In the lab, TiAu (Pm-3m) shows a volume of 17.23 Å³/atom (diffraction). We ran EAM (force field) on CsCl-type TiAu and found that its average volume per atom is 18.1 Å^3/atom. We ran PBE+D3 on monoclinic In₂GaAs₃ (indium gallium arsenide) (space group Cm) and found that its average volume per atom is 27.3 Å^3/atom. We ran r2SCAN meta-GGA on orthorhombic Ta₂AsP (space group Imm2) and found that its average volume per atom is 16.5 Å^3/atom. When tetragonal BiGaCa₃Ba₃O₂ (space group P4̄m2) is calculated with DFT (PBE), the average volume per atom is 27.6 Å^3/atom. We ran r2SCAN meta-GGA on rhombohedral HfGe₄SiN₈ (space group R3m) and found that its average volume per atom is 10.3 Å^3/atom. When Mn2PBr (space group Cm) (-1% uniaxial strain along [100]) is calculated with PET-OMat-S (machine-learned potential) (remark: doubtful: it relaxed to a cell whose proportions differ from the given one's by over 8%), the average volume per atom is 17.7 Å^3/atom. We ran PBE+D3(BJ) on hexagonal AsVSe₄ (space group P6̄m2) and found that its average volume per atom is 20.9 Å^3/atom. We ran PET-OMat-S (machine-learned potential) on tetragonal Zn₂HgTe₃ (zinc mercury telluride) (space group I4̄m2) and found that its average volume per atom is 31.9 Å^3/atom. When monoclinic IrPt₂Ni₅Si₈ (iridium platinum nickel silicide) (space group Pm) (+1.2% biaxial strain in the (001) plane) is calculated with DFT (PBEsol), the average volume per atom is 13.1 Å^3/atom. As measured, Sc (P63/mmc) has a volume of 24.97 Å³/atom (diffraction). We ran r2SCAN meta-GGA on α-Sc and found that its average volume per atom is 25.0 Å^3/atom. We ran DFT (PBE) on B2 ScCd (space group Pm-3m) and found that its average volume per atom is 22.1 Å^3/atom. When SnC6 (space group P6/mmm) is calculated with DFT (PBE), the average volume per atom is 17.2 Å^3/atom. When trigonal WSTe (space group P3̄m1) is calculated with PBE+D3(BJ), the average volume per atom is 20.7 Å^3/atom. We ran DFT (PBE) on rhombohedral Sc₂GaAlO₆ (scandium gallium aluminum oxide) (space group R3) and found that its average volume per atom is 10.7 Å^3/atom. We ran PET-OMat-S (machine-learned potential) on Cd5SSe4 (space group R3m) and found that its average volume per atom is 29.1 Å^3/atom. When Sn2CSi (space group P-4m2) is calculated with PET-MAD-S 1.6 (machine-learned potential), the average volume per atom is 21.2 Å^3/atom.